Computed values

monoclinic Sc2GeTiO7 in #8
functional: MACE-MPA-0 (machine-learned potential)
Hill-averaged shear modulus GH: 51.17 GPa
VRH Young's modulus: 136.5 GPa
Poisson's ratio (Hill): 0.334
polycrystalline longitudinal sound velocity: 7.456 km s⁻¹
transverse sound velocity vt of the polycrystalline aggregate: 3.724 km s⁻¹
Debye temperature derived from elastic moduli: 526.5 K

rhombohedral Al2AsSb in #160
functional: PET-OMAD-S (machine-learned potential)
Hill-averaged shear modulus GH: 31.23 GPa
VRH Young's modulus: 79.15 GPa
elastic stiffness constant C11: 102.2 GPa
elastic stiffness constant C12: 33.68 GPa
elastic stiffness constant C13: 31.68 GPa
elastic stiffness constant C33: 111.7 GPa

BaCaGe2O6 in P4/mmm
functional: MACE-MPA-0 (machine-learned potential)
Hill-averaged shear modulus GH: 104.4 GPa
VRH Young's modulus: 256.8 GPa
elastic stiffness constant C11: 255.7 GPa
elastic stiffness constant C12: 122.2 GPa
elastic stiffness constant C13: 107.2 GPa
elastic stiffness constant C33: 245.5 GPa

cubic CeB6 in #221
functional: DFT (PBE)
Hill-averaged shear modulus GH: 118.5 GPa
VRH Young's modulus: 288.8 GPa
elastic stiffness constant C11: 482.6 GPa
elastic stiffness constant C12: 15.13 GPa
elastic stiffness constant C44: 72.44 GPa
maximum spin magnetic moment on a single atom: 0.687 μ_B
experimental value: C11 473 GPa (experiment of Lüthi et al. 1984), C12 16 GPa (CsCl-type), C44 81 GPa (single crystal, 200 K, ultrasonic), ordered moment 0.7 μB (CaB6 type, for Ce, 1.3 K)